DFT results

Formula	Symmetry	System	Method	Remark	Result	experimental value
monoclinic Pb3Ge3S2Se2Te2	Cm, monoclinic	-	evGW0@r2SCAN	-	calculated band gap 0.84 eV	-
monoclinic InHOSe	P2_1/m, monoclinic	-	DFT (r2SCAN)	-	mean atomic volume 17.2 Å^3/atom	-
trigonal Sn2HfO6	P-31m, trigonal	uniaxial strain ∥ [0001]: +2.4%, transverse dimensions constant	LC-ωPBE	-	lowest zone-center optical phonon frequency (negative if imaginary) 113.4 1/cm	-
cubic GaLiNa2F6	Fm-3m, cubic	-	DFT (LDA)	doubtful: it includes the strain energy of another functional's geometry	formation energy per atom -3.00 eV atom⁻¹	-
In6PAs5	P-4m2	-	PET-MAD-S 1.6 (machine-learned potential)	-	lowest zone-center optical phonon frequency (negative if imaginary) 38.42 1/cm; orientation-averaged phonon thermal conductivity at 300 K 19.80 W/(m K); phonon thermal conductivity perpendicular to the c-axis at 300 K 20.49 W/(m K); κL along the c axis at 300 K 18.43 W/(m K); mean phonon thermal conductivity κph at 300 K, excluding phonon-isotope scattering 19.83 W/(m K)	-
SrCr2C2	I4/mmm	-	r2SCAN+rVV10	-	mean atomic volume 14.3 Å^3/atom	-
monoclinic Sc4GeSe2S	P2/m, monoclinic	-	MACE-MPA-0 (machine-learned potential)	-	Hill shear modulus 52.24 GPa; VRH Young's modulus 126.0 GPa; Poisson's ratio (Voigt–Reuss–Hill average) 0.206; aggregate compressional wave velocity VP 5.535 km/s; polycrystalline transverse sound velocity 3.367 km/s; θD from the mean sound velocity 408.5 K	-
monoclinic Y2H2TeSe3	Pm, monoclinic	-	r2SCAN+D3(BJ)	-	formation energy per atom -1.25 eV atom⁻¹	-
rhombohedral ordered ZnS0.75Te0.25	R3m, rhombohedral	-	r2SCAN+SOC	-	mean atomic volume 21.7 Å^3/atom	-
rhombohedral HgSr2O3	R-3m, rhombohedral	-	SCAN+rVV10	-	hole conductivity effective mass (directional harmonic mean) 1.287 m_e	-
orthorhombic CuNiLa2	Amm2, orthorhombic	-	DFT (r2SCAN)	-	mean density of states in a window of roughly ±0.2 eV centred on EF 0.936 states/eV per atom; mean Fermi speed 3.331 10⁵ m/s; direction-averaged Drude plasma frequency 3.843 eV; orientation-averaged ρλ product 13.03 10⁻¹⁶ Ω m²	-
MgMnSe2	Cm	-	DFT (PBEsol)	not the ground state	lowest zone-center optical phonon frequency (negative if imaginary) 45.14 1/cm	-
Cd2Zn2S3Se	Pmm2	-	Stillinger-Weber (force field)	-	Hill shear modulus 34.14 GPa; VRH Young's modulus 88.21 GPa; Poisson's ratio (Voigt–Reuss–Hill average) 0.292; aggregate compressional wave velocity VP 4.919 km/s; polycrystalline transverse sound velocity 2.666 km/s; θD from the mean sound velocity 311.7 K	-
CsRbSF6	P3m1	-	DFT (r2SCAN)	doubtful	hole conductivity effective mass (directional harmonic mean) 3.176 m_e	-
orthorhombic RhPtMo2	Pmm2, orthorhombic	-	DFT (LDA)	-	formation energy per atom -0.32 eV atom⁻¹	-
tetragonal HgCd2MgSe4	I-42m, tetragonal	biaxial ε∥ = +2.4%, (001) plane	hybrid DFT (HSE06)	-	cell parameter a 6.242 Å; unit-cell parameter c 11.82 Å; D_calc 5.521 g/cc; mean NN distance 2.626 Å; shortest Cd–neighbor distance in the first coordination shell 2.670 Å; maximum first-shell bond length around cadmium 2.670 Å	-
orthorhombic Al2GaP3	C222_1, orthorhombic	-	DFT (r2SCAN)	-	lowest zone-center optical phonon frequency (negative if imaginary) 106.8 1/cm; orientation-averaged phonon thermal conductivity at 300 K 38.56 W/(m K); mean phonon thermal conductivity κph at 300 K, excluding phonon-isotope scattering 39.47 W/(m K)	-
Cs2La2ZnCdS6	Amm2	-	DFT (r2SCAN)	-	formation energy per atom -1.77 eV atom⁻¹	-
rhombohedral ordered Hg0.6Zn0.4S	R3m, rhombohedral	in the Hg3Zn2Se5 lattice	r2SCAN-L	doubtful: the gap is so narrow that the bands may be crossed or inverted	calculated min. direct gap 0.067 eV	-
triclinic Pb3Sn2GeTe6	P1, triclinic	-	hybrid DFT (HSE06)	-	formation energy per atom -0.32 eV atom⁻¹	-
rhombohedral InSc2N	R-3m, rhombohedral	-	DFT (PBEsol)	-	ρ(300 K) 17.5 μΩ-cm	-
tetragonal BiInScO2	I4mm, tetragonal	(001) plane strained biaxially by +2.4%, remaining dimensions unchanged	DFT (LDA)	-	calculated band gap 0.00 eV	-
Ca2Au2AsP	P3m1	-	DFT (PBEsol)	-	mean atomic volume 21.0 Å^3/atom	-
YTeI	Pmmn	-	optB88-vdW	doubtful	hole conductivity effective mass (directional harmonic mean) 0.437 m_e	-
SrScF5	P-1	on the lattice of SrAuF5	G0W0+BSE	-	lowest direct exciton binding energy 2.206 eV; excitation energy of the lowest-lying bright excitonic state 6.895 eV; n(589 nm) with excitonic effects 1.421	-
monoclinic AlBN2	Cm, monoclinic	under 3 GPa pressure	optB88-vdW	-	mean atomic volume 9.0 Å^3/atom	-
cubic BaF2	-	starting from the CaF2 prototype	DFT (PBEsol)	-	mean atomic volume 19.2 Å^3/atom	volume = 19.86 Å³/atom (diffraction)
TiPtAl	P63/mmc	+2.4% uniaxial strain along [11-20]	hybrid DFT (HSE06)	-	mean atomic volume 15.3 Å^3/atom	-
Ta2VC3	P-3m1	-	DFT (PBEsol)	-	mean atomic volume 10.3 Å^3/atom	-
cubic C	Fd-3m, cubic	biaxial ε∥ = -3%, (110) plane	HSEsol	-	calculated band gap 4.73 eV	unstrained C (diamond, Fd-3m): band gap = 5.47 eV
monoclinic PdNiCo4Fe6	C2/m, monoclinic	-	PET-OMat-S (machine-learned potential)	-	bulk modulus B 169 GPa	-
trigonal LiRbGeF6	P312, trigonal	-	G0W0+BSE	-	lowest direct exciton binding energy 3.180 eV; excitation energy of the lowest-lying bright excitonic state 8.629 eV; n(589 nm) with excitonic effects 1.389	-